SiC (P63/mmc) by non-SCC DFTB (tight binding) => volume 11.5 Å³ per atom [observed: SiC (27-layer polytype, R3m): volume = 10.34 Å³/atom (diffraction)]
cubic BaZrO3 (Pm-3m) by optB88-vdW => volume 15.1 Å³ per atom [observed: volume = 14.73 Å³/atom (diffraction)]
TiNbRu2 (Pmma) by DFT-PBE => volume 15.3 Å³ per atom
Cu2ZnPbS4 (I-42m) by DFT-PBEsol => volume 20.2 Å³ per atom
c-ZrO2 by DFT (LDA) => volume 10.6 Å³ per atom [observed: volume = 11.34 Å³/atom (diffraction)]
CuZnPI (Pmm2), under an applied pressure of 1 GPa by DFT-r2SCAN => volume 23.0 Å³ per atom
WTi3Si3Ge (Pm), -1.2% equibiaxial strain in (001) by PET-OMat-S (machine-learned potential) => volume 15.0 Å³ per atom
PbSn4Te5 (I4/mmm) by DFT-PBE => volume 33.8 Å³ per atom